{"compound": "Pd2InGa", "space_group": "P4/mmm, tetragonal", "method": "MACE-MPA-0 (machine-learned potential)", "average volume per atom [A^3/atom]": 16.4}
{"compound": "HfTi2S5Se", "space_group": "P3m1", "method": "r2SCAN+D3(BJ)+SOC", "average volume per atom [A^3/atom]": 20.7}
{"compound": "LaAuAs", "space_group": "P6_3/mmc, hexagonal", "method": "HSE", "average volume per atom [A^3/atom]": 23.8}
{"compound": "Li2GeSTe2", "space_group": "P3m1, trigonal", "method": "r²SCAN", "average volume per atom [A^3/atom]": 21.9}
{"compound": "Zr2MoIn", "space_group": "P4/mmm, tetragonal", "method": "DFT-LDA", "average volume per atom [A^3/atom]": 19.2}
{"compound": "Sc2TaNbGe2", "space_group": "P-4m2, tetragonal", "method": "HISS+SOC", "average volume per atom [A^3/atom]": 18.8}
{"compound": "SnIn2GeN4", "space_group": "I-42m, tetragonal", "method": "HSE", "average volume per atom [A^3/atom]": 15.0}
{"compound": "ZrTe2", "space_group": "R-3m", "system": "-0.5% biaxial strain in the (0001) plane", "method": "HSE06+D3(BJ)", "average volume per atom [A^3/atom]": 28.8}
{"compound": "YNiGe2", "space_group": "R-3m, rhombohedral", "method": "OFR2", "average volume per atom [A^3/atom]": 17.4}
{"compound": "TiNBr", "space_group": "R-3m", "system": "-1% uniaxial strain along [11-20]", "method": "HSE06+D3(BJ)", "average volume per atom [A^3/atom]": 15.3, "measured": "unstrained TiNBr (Pmmn): volume 18.26 Å³/atom (diffraction)"}
{"compound": "WO2", "space_group": "Fm-3m, cubic", "method": "HSE", "average volume per atom [A^3/atom]": 9.7, "measured": "WO2 (P21/c): volume 11.09 Å³/atom (diffraction)"}
{"compound": "WPtS3Se", "space_group": "P3m1, trigonal", "method": "rVV10", "average volume per atom [A^3/atom]": 20.0}